Simulation summary

MoWO₄ (space group P4/mmm, tetragonal) was studied in SOGGA (remark: doubtful: a missing or small moment may come from starting with too little spin, or none), where its net magnetic moment μ equals 0.34 μB per atom. In the lab, LaLuO3 (perovskite, Pnma) shows an optical gap of 5.6 eV. lanthanum lutetium oxide (space group R3̄, rhombohedral) was studied in HSE06, where its calculated VBM–CBM gap equals 5.37 eV. Within PBEsol, Bi₂GaO₄F (space group C2/m, monoclinic) is found to have an εs of 58.1. Within PBEsol, Mn3AuN (space group Pm-3m) (remark: not the ground state) is found to have a net magnetic moment μ of 1.90 μB per atom. copper molybdate-III (space group P1̄, triclinic) (biaxial ε∥ = -4.5%, (010) plane) was studied in PBEsol (remark: not the ground state; doubtful: two programs disagree under PBEsol), where its net magnetic moment μ equals 0.00 μB per atom. Within r²SCAN+D3(BJ)-ATM, TaNb₃N₄O₄ (space group P1, triclinic) (remark: doubtful: it includes the strain energy of another functional's geometry) is found to have a ΔE_mix vs. P21/c TaNO and P21/c NbNO of 0.282 meV atom⁻¹. Measurements on HgTe (zinc blende, F-43m) find a highest zone-centre phonon of 116 cm⁻¹ (film, 1.5 K, resonant Raman scattering). HgTe (space group F-43m) (-1% uniaxial strain along [110]) was studied in PBEsol (remark: without LO-TO splitting), where its highest-frequency Γ mode without LO–TO splitting equals 111 cm-1. RbBiSTe (space group R3m, rhombohedral) was studied in RPA@r²SCAN, where its ΔEf equals -0.82 eV per atom.